DFT results

Within r2SCAN, CuAlSSe [Pc] (P1 atomic arrangement with 50% mixed pairs) is found to have a m_e* of 0.20 m₀.
Within PBEsol, Zr4Ti2MoBi [Amm2] is found to have a lowest zone-centre optic mode frequency (negative when imaginary) of 60.26 cm⁻¹.
Ba2InSbO6 [P4/mmm] was studied in MACE-MPA-0 (machine-learned potential) (remark: without LO-TO splitting), where its maximum zone-center phonon frequency (no LO-TO splitting) equals 656 cm⁻¹.
Within r2SCAN, CrGa [Pm-3m] (uniaxial strain ∥ [111]: +1.6%) is found to have a density of states N(E) averaged over approximately E_F ± 0.4 eV of 0.356 states/eV per atom, a highest spin moment of any atom of 3.677 μB, a strain energy E_s of 2.071 meV atom⁻¹ and a uniaxial stress (tension positive) of 2.815 GPa.
Sc2Ti2O7 [Fd-3m] (pressurized to 16 GPa) was studied in DD-r2SCANH, where its computed direct band gap equals 4.176 eV.
Within MGGAC, C4H20B4Cl2P2O6 [P-1] is found to have a computed direct band gap of 4.736 eV.
Fe7Ni [Cmmm] was studied in PET-OMat-S (machine-learned potential), where its ΔH_f equals 0.0 eV per atom.
Within LDA, BeCu2SiSe4 [Amm2] is found to have a density of states N(E) averaged over approximately E_F ± 0.4 eV of 0.197 states/eV per atom.
Within r2SCAN, ScWB2 [Amm2] is found to have a density ρ of 9.120 g/cc, an average nearest-neighbor distance ⟨d_NN⟩ of 2.099 Å, a cell length a of 3.095 Å, a lattice constant b of 3.264 Å, a unit cell dimension c of 9.026 Å and a Sc-site bond length averaged over the 7 nearest neighbours of 2.491 Å.
In3GaAs2Sb2 [Pmm2] was studied in PBEsol (remark: without LO-TO splitting), where its maximum zone-center phonon frequency (no LO-TO splitting) equals 225 cm⁻¹.
Within PBEsol, Cs2IrF6 [P-3m1] is found to have a computed band gap of 0.0 eV.
triclinic Ag2Mo2O7 was studied in r2SCAN, where its compression modulus equals 65 GPa.
LiY2RuO6 [P2_1/c] was studied in optB88-vdW, where its computed band gap equals 0.2 eV.
In2Al5Sb6As [R3m] was studied in LAK (remark: doubtful: the gap is so narrow that the bands may be inverted), where its m_e* equals 0.13 m₀.
Within PET-OMat-S (machine-learned potential), V4Re [I4/m] is found to have a C44 of 36.90 GPa, an isotropic Poisson ratio (VRH) of 0.387, an isotropic aggregate V_P of 5.389 km s⁻¹, an isotropic aggregate V_S of 2.316 km s⁻¹ and a Debye temperature derived from elastic moduli of 326.0 K.
ZrInAl2 [P4/mmm] was studied in LDA, where its V/N equals 18 Å³/atom.
Cd2Pb3SnS6 [P3m1] was studied in HSE06, where its computed direct band gap equals 0.854 eV.
Within PET-OMAD-S (machine-learned potential), Hg3Cu7 [C2/m] (uniaxial strain ∥ [001]: +3%) is found to have a strain energy E_s of 2.965 meV atom⁻¹ and a uniaxial stress (tension positive) of 2.053 GPa.
Within MACE-MPA-0 (machine-learned potential), BaScGa2O6 [R-3] is found to have a ΔH_f of -2.5 eV per atom.
orthorhombic TiNiSi [Pnma] (+1% uniaxial strain along [100]) was studied in PBEsol, where its V/N equals 13 Å³/atom. Measurements on unstrained TiNiSi (Pnma) find a volume of 13.19 Å³/atom (diffraction).
Within GAM, AgCd6Sn [P4/mmm] is found to have a ΔH_f of 0.0 eV per atom.
MgBePbSiAs4 [C2] was studied in evGW0@r2SCAN, where its computed direct band gap equals 0.719 eV.
InB3N4 [Amm2] (+1.5% isotropic strain within the (010) plane) was studied in GFN1-xTB (tight binding) (remark: doubtful: it relaxed to a cell whose proportions differ from the given one's by over 8%), where its strain energy E_s equals 7.571 meV atom⁻¹ and its mean biaxial stress (tension positive) equals 6.598 GPa.
Within optB88-vdW, RhNi2Cu2Al5 [P4mm] (remark: doubtful: it includes the strain energy of another functional's geometry) is found to have a ΔH_f of -0.5 eV per atom.
Within r2SCAN0, AlGaSe2 [Cm] is found to have a computed band gap of 3.0 eV.
Within HSE06, BeZnGe2N4 [I-42m] is found to have a density ρ of 5.651 g/cc and an average nearest-neighbor distance ⟨d_NN⟩ of 1.822 Å.
Within LDA, ZrTi2NiSi4 [Pm] (-3.6% isotropic strain within the (001) plane) is found to have a density of states N(E) averaged over approximately E_F ± 0.2 eV of 0.561 states/eV per atom, a strain energy E_s of 19.89 meV atom⁻¹ and a mean biaxial stress (tension positive) of -5.368 GPa.
beta-Cr2N (pressurized to 12 GPa) was studied in PBEsol+DMFT, where its largest local d moment surviving at long times in the paramagnet equals 0.419 μB, its max. d-shell μ_inst equals 2.031 μB and its QP mass enhancement equals 1.502.
MgScIr4 [F-43m] was studied in r2SCAN, where its density of states N(E) averaged over approximately E_F ± 0.2 eV equals 0.848 states/eV per atom.
Within SevenNet-l3i5 (machine-learned potential), TaO2 [P2_1/c] is found to have a ΔH_f of -2.6 eV per atom.
Within PBEsol, Pd2NiSi4 [R-3m] is found to have a density of states N(E) averaged over approximately E_F ± 0.2 eV of 0.333 states/eV per atom.
Within LDA (VWN), PdZrF6 [R-3] (pressurized to 1.5 GPa) is found to have a density of states N(E) averaged over approximately E_F ± 0.2 eV of 1.064 states/eV per atom.